DFT results

At the HSE06@PBE level, a sheet of In3Se2S (Cm) (1 layer) shows a calculated direct gap E$_g$,dir of 2.470 eV.

According to PBE0@PBE, a slab cut parallel to the (11$\bar{2}$0) plane of cesium magnesium chloride (about 7 Å thick (on the ordered crystal's own axes)) has a calculated direct gap E$_g$,dir of 6.745 eV.

According to HSE06@PBE, the (11-20) surface of CuPt-ordered Ga2PAs (R3m) (4.0 Å film) has a calculated direct gap E$_g$,dir of 2.606 eV. Experiment gives GaP0.5As0.5 (alloy, F-43m) a smallest direct gap of 2.04 eV (polycrystal, 1e+17 carriers per cm³, 300 K, electroreflectance).

According to HSE03, titanium dioxide (#62) has a calculated direct gap E$_g$,dir of 4.402 eV. Measurements on TiO2 (anatase, I41/amd) find a smallest direct gap of 3.98 eV (experiment quoted from earlier work).

At the PBE level, the (001) surface plane of ordered Hf$_{0.5}$Ti$_{0.5}$O$_2$ (#4) (15.2 Å film) shows a calculated direct gap E$_g$,dir of 2.761 eV.

According to HSE06@PBE, the (110) surface plane of SnSSe (#74) (5.3 Å film) has a calculated direct gap E$_g$,dir of 1.877 eV.

According to PBEsol, ST12 germanium has a calculated direct gap E$_g$,dir of 0.246 eV.

At the HSE06@PBE level, an atomically thin sheet of ordered W$_{0.5}$Mo$_{0.5}$S$_2$ (#8) (2 layers) shows a calculated direct gap E$_g$,dir of 2.203 eV. When bulk W0.5Mo0.5S2 (alloy, P63/mmc) is measured, the smallest direct gap is 1.86 eV (300 K, A exciton transition energy, exciton binding not added).

According to r²SCAN, the (11$\bar{2}$0) surface plane of ordered AlP$_{0.75}$Sb$_{0.25}$ (#160) (9.9 Å film) has a calculated direct gap E$_g$,dir of 0.960 eV.

At the PBE level, the (11$\bar{2}$0) surface plane of ordered LiTa$_{0.5}$Nb$_{0.5}$O$_3$ (#148) (7.8 Å film) shows a calculated direct gap E$_g$,dir of 2.738 eV.

At the r²SCAN+D3(BJ) level, ordered GaTe$_{0.5}$Se$_{0.5}$ (#160) shows a calculated direct gap E$_g$,dir of 0.854 eV. As measured, GaTe0.5Se0.5 (alloy, monoclinic, C2/m) has a band gap of 1.8 eV (nanostructure, photoluminescence).

At the PBE level, the (110) surface plane of zinc-blende cadmium sulfide (8.2 Å film) shows a calculated direct gap E$_g$,dir of 1.750 eV. Measurements on bulk CdS (sphalerite, F-43m) find a band gap of 2.4 eV.

At the HSE06 level, the (001) surface plane of yttrium indium nitride YInN$_2$ (#141) (9.3 Å film) (remark: doubtful: the step to a band edge, which was taken from another method's bands, may not hold here) shows a calculated direct gap E$_g$,dir of 1.065 eV.

At the HSE06@PBE level, the (001) surface plane of diamond cubic silicon (8.2 Å film, hydrogen-capped) shows a calculated direct gap E$_g$,dir of 2.154 eV. In the lab, bulk Si (Fd-3m) shows a smallest direct gap of 3.38 eV (298 K, approximate, transition at zone centre, electromodulation reflectance).

At the LDA level, the (100) surface of stishovite (SiO2) (P42/mnm) (18.9 Å film) shows a calculated direct gap E$_g$,dir of 4.499 eV. Experimentally, bulk SiO2 (P42/mnm) has an optical gap of 8.75 eV (single crystal, 290 K, optical absorption threshold).

According to PBEsol, the (001) surface plane of hafnium oxide (#61) (15.3 Å film) has a calculated direct gap E$_g$,dir of 3.713 eV. As measured, bulk HfO2 (phase not stated) has a smallest direct gap of 5.9 eV.